Crystal	Symmetry	System	Method	Result	lab value
C18H22Al2O4Se2	P-1	-	PET-OMat-S+D3(BJ) (machine-learned potential)	V/N 10.6 Å3/atom	volume = 11.39 Å³/atom (163 K, diffraction)
Ag2NiCu2Al5	Cm	-	HSE06	DOS near E_F (about ±0.2 eV) 0.191 states/eV per atom	-
Pt1 Se4 Sn1	C2/m	-	r2SCAN+rVV10	V/N 23.8 Å3/atom	-
CoAu3Al4	P-3m1	on the lattice of CoAu3Sn4	HSE06	DOS near E_F (about ±0.2 eV) 0.457 states/eV per atom	-